DFT results

Na3PdNiO4 (space group Cmcm)
functional: r²SCAN
largest spin moment on one atom: 0.610 μB

Mn3SnO8 (space group P63mc)
functional: r²SCAN
largest spin moment on one atom: 2.940 μB

Ag3VIrO5 (space group P1)
functional: r²SCAN
largest spin moment on one atom: 1.780 μB

Mn2STe (space group P-6m2), +3.6% shear strain between [11-20] and [0001]
functional: r2SCAN+rVV10
largest spin moment on one atom: 4.202 μB

K4Mn3O6 (space group P-1)
functional: r²SCAN
largest spin moment on one atom: 3.530 μB

Sr2LuNi3O7 (space group Pmm2)
functional: r²SCAN
largest spin moment on one atom: 1.440 μB

SrCa4Fe2O8 (space group I4/mmm)
functional: PBE+U
largest spin moment on one atom: 3.000 μB

Ba2ScCoO5 (space group Imma)
functional: r²SCAN
largest spin moment on one atom: 2.770 μB

Mn2PF (space group Pm)
functional: HSE06
remark: doubtful: differences from other cells or methods may come from unequal k-meshes, smearings or other settings
largest spin moment on one atom: 4.046 μB

MnCl2, 2D form, at the lattice parameters of MgCl2
functional: HSE06
largest spin moment on one atom: 4.503 μB

La3Co8B2Si4 (space group Fmmm)
functional: GGA-PBE
largest spin moment on one atom: 0.000 μB

KV6Au4 (space group Fddd)
functional: GGA-PBE
largest spin moment on one atom: 0.000 μB

Na4TlMnO4 (space group Pmn21)
functional: PBE+U
largest spin moment on one atom: 3.800 μB

YBiCr2O6 (space group R3), under biaxial strain of +3.6% in the (0001) plane
functional: GGA-PBE
largest spin moment on one atom: 2.722 μB
energy relative to the unstrained cell: 21.41 meV/atom
mean in-plane stress, positive in tension: 7.591 GPa

FeCoB2 (space group P21/m), -1.2% biaxial strain in the (010) plane
functional: GGA-PBEsol
largest spin moment on one atom: 0.715 μB
energy relative to the unstrained cell: 2.928 meV/atom
mean in-plane stress, positive in tension: -5.154 GPa

A-Nd2O3
functional: r²SCAN
largest spin moment on one atom: 2.755 μB
lab value: ordered moment 1.87 μB (trigonal A-type, ceramic, for Nd, 0.28 K, neutron powder diffraction)

FeCo2Ni (space group P4/mmm), [100] axis strained uniaxially by -2%
functional: LDA
largest spin moment on one atom: 2.397 μB
energy relative to the unstrained cell: 2.136 meV/atom
uniaxial stress, positive in tension: -3.472 GPa

hexagonal LuFeO3 (space group P63cm)
functional: GGA-PBE
largest spin moment on one atom: 3.518 μB
lab value: ordered moment 2.84 μB (for Fe, 6 K, neutron diffraction)

MgVPCl (space group P4/mmm), under biaxial strain of -2.25% in the (001) plane
functional: LDA (VWN)
largest spin moment on one atom: 2.380 μB

YFeGeO5 (space group P1)
functional: PBE+U
largest spin moment on one atom: 4.170 μB

perovskite RbMnF3 (space group Pm-3m), +2.4% (001) biaxial strain, out-of-plane dimension fixed
functional: GGA-PBE
largest spin moment on one atom: 4.423 μB
mean in-plane stress, positive in tension: 2.977 GPa

Cs4CaNi3F12 (space group R-3m)
functional: r²SCAN
largest spin moment on one atom: 1.760 μB

BaFe3Mn4O12 (space group Im-3)
functional: PBE+U
largest spin moment on one atom: 4.260 μB

AgInCr4Se8 (space group F-43m)
functional: r²SCAN
largest spin moment on one atom: 2.882 μB

MnCl3, 2D form, at the lattice parameters of TiCl3
functional: HSE06
largest spin moment on one atom: 4.067 μB

LiCr2InF8 (space group I422), (101)-layered antiferromagnetic order
functional: GGA-PBE
largest spin moment on one atom: 3.030 μB
energy relative to the ferromagnetic start: -2.98 meV per Cr atom

Sc2Ni2Al (space group P4/mbm)
functional: GGA-PBE
largest spin moment on one atom: 0.000 μB

LiNi2O2F (space group P4/nmm)
functional: PBE+U
largest spin moment on one atom: 1.750 μB

CrCl3, 2D form
functional: LDA
largest spin moment on one atom: 2.650 μB

SrMn2Sn2O7 (space group Cmcm)
functional: r²SCAN
largest spin moment on one atom: 4.450 μB

CdCoCr4O8 (space group F-43m)
functional: r²SCAN
largest spin moment on one atom: 2.910 μB

half-Heusler TbNiSb
functional: r²SCAN
largest spin moment on one atom: 6.012 μB